At the EAM (force field) level, CoNi$_2$Cu in P3m1 (remark: without LO-TO splitting) shows a highest zone-center phonon frequency of 302 cm-1.
According to SevenNet-0 (machine-learned potential), AlB2-type ScZn$_2$ (3 GPa) (remark: without LO-TO splitting) has a highest zone-center phonon frequency of 192 cm-1.
At the PET-OMAD-S (machine-learned potential) level, Rb2PtCl4 in P4/mmm (remark: without LO-TO splitting) shows a highest zone-center phonon frequency of 332 cm-1.
According to LDA, lanthanum orthoarsenate (LaAsO$_4$) in I4$_1$/amd (8 GPa) (remark: without LO-TO splitting) has a highest zone-center phonon frequency of 900 cm-1.
At the PET-OMat-S (machine-learned potential) level, Co$_3$PdPt$_3$ in R3 (remark: without LO-TO splitting) shows a highest zone-center phonon frequency of 200 cm-1.
At the PET-OMat-S (machine-learned potential) level, Sc$_3$In$_2$N$_5$ in R$\bar{3}$m (remark: without LO-TO splitting) shows a highest zone-center phonon frequency of 623 cm-1.
According to Stillinger-Weber (force field), Zn2TeSe in P3m1 (remark: without LO-TO splitting) has a highest zone-center phonon frequency of 319 cm-1.
At the SevenNet-0 (machine-learned potential) level, a 2D sheet of platinum(IV) selenide (PtSe$_2$) (remark: without LO-TO splitting) shows a highest zone-center phonon frequency of 169 cm-1.
At the PET-OMat-S (machine-learned potential) level, HSbTe$_3$ in R$\bar{3}$ (remark: without LO-TO splitting) shows a highest zone-center phonon frequency of 689 cm-1.
At the PET-OMAD-S (machine-learned potential) level, Sc6AlB2Sb in P4/mmm (remark: without LO-TO splitting) shows a highest zone-center phonon frequency of 543 cm-1.
At the PBEsol level, GeSi$_3$O$_8$ in Cmmm (remark: without LO-TO splitting) shows a highest zone-center phonon frequency of 903 cm-1.
At the PET-OMat-S (machine-learned potential) level, titanium orthosilicate (TiSiO$_4$) in Cmmm (remark: without LO-TO splitting) shows a highest zone-center phonon frequency of 829 cm-1.
According to EAM (force field), TaW$_7$ in P2/m (remark: without LO-TO splitting) has a highest zone-center phonon frequency of 232 cm-1.
According to GFN1-xTB (tight binding), a sheet of WS2 (+3.2% uniaxial strain in its plane, at right angles to a shortest lattice vector, other dimensions held) (remark: without LO-TO splitting) has a highest zone-center phonon frequency of 440 cm-1.
According to EAM (force field), Fe$_6$CoPt in P4/mmm (remark: without LO-TO splitting) has a highest zone-center phonon frequency of 324 cm-1.
According to CHGNet 0.3.0 (machine-learned potential), SnSi$_3$ in R3m (remark: without LO-TO splitting) has a highest zone-center phonon frequency of 320 cm-1.
At the SevenNet-0 (machine-learned potential) level, MgInAlO$_4$ in R3m (under uniaxial strain of -1% in the [1$\bar{1}$00] direction) (remark: without LO-TO splitting) shows a highest zone-center phonon frequency of 669 cm-1.
According to LDA, MoSSe in P-6m2 (remark: without LO-TO splitting) has a highest zone-center phonon frequency of 464 cm-1. Experiment gives MoSSe (P3m1) a highest zone-centre phonon of 442 cm⁻¹ (film, 1 layer, 10 K, Raman).
At the PET-OMat-S (machine-learned potential) level, Li2HfCoP2 in P-4m2 (remark: without LO-TO splitting) shows a highest zone-center phonon frequency of 358 cm-1.
At the LDA level, sulvanite copper niobium sulfide in P$\bar{4}$3m (under uniaxial strain of +1% in the [001] direction) (remark: without LO-TO splitting) shows a highest zone-center phonon frequency of 442 cm-1. Experiment gives unstrained Cu3NbS4 (P-43m) a highest zone-centre phonon of 440 cm⁻¹ (infrared reflectivity).
At the LDA level, GaBP$_2$ in P3m1 ((0001) plane strained biaxially by +1%) (remark: without LO-TO splitting) shows a highest zone-center phonon frequency of 718 cm-1.
At the PBEsol level, NaCl-type yttrium monoarsenide (remark: without LO-TO splitting) shows a highest zone-center phonon frequency of 190 cm-1.
According to PBE, zinc metasilicate (ZnSiO$_3$) in Pnma (remark: without LO-TO splitting) has a highest zone-center phonon frequency of 783 cm-1.
According to rev-vdW-DF2, hcp aluminium (remark: without LO-TO splitting) has a highest zone-center phonon frequency of 278 cm-1.
At the r2SCAN level, IrCo$_3$Si$_4$ in R3 (under uniaxial strain of -1% in the [0001] direction) (remark: without LO-TO splitting) shows a highest zone-center phonon frequency of 444 cm-1.
At the MACE-MPA-0 (machine-learned potential) level, Al$_3$O$_4$ in Imma (remark: doubtful: it relaxed to a cell whose proportions differ from the given one's by over 8%; without LO-TO splitting) shows a highest zone-center phonon frequency of 580 cm-1.
At the WC level, Ta$_4$GeC$_3$ in P$\bar{4}$3m (remark: without LO-TO splitting) shows a highest zone-center phonon frequency of 698 cm-1.
At the r2SCAN level, KSrCO3F in P-6m2 (+3% uniaxial strain along [0001]) (remark: without LO-TO splitting) shows a highest zone-center phonon frequency of 1442 cm-1.
At the MACE-MPA-0 (machine-learned potential) level, Ti$_3$W$_2$Si$_3$ in P6$_3$/mcm (remark: without LO-TO splitting) shows a highest zone-center phonon frequency of 420 cm-1.
At the GFN1-xTB (tight binding) level, CaF2-type cobalt disilicide ([001], [110] shear strain component = +3%) (remark: without LO-TO splitting) shows a highest zone-center phonon frequency of 341 cm-1.
According to LDA, wurtzite gallium(III) antimonide in P6$_3$mc (remark: without LO-TO splitting) has a highest zone-center phonon frequency of 228 cm-1. In experiments on GaSb (zinc blende, F-43m), the highest zone-centre phonon is 225.6 cm⁻¹ (Raman scattering).
At the PET-OMAD-S (machine-learned potential) level, Co2HfSi2 in I4/mmm (+0.8% uniaxial strain along [001]) (remark: without LO-TO splitting) shows a highest zone-center phonon frequency of 516 cm-1.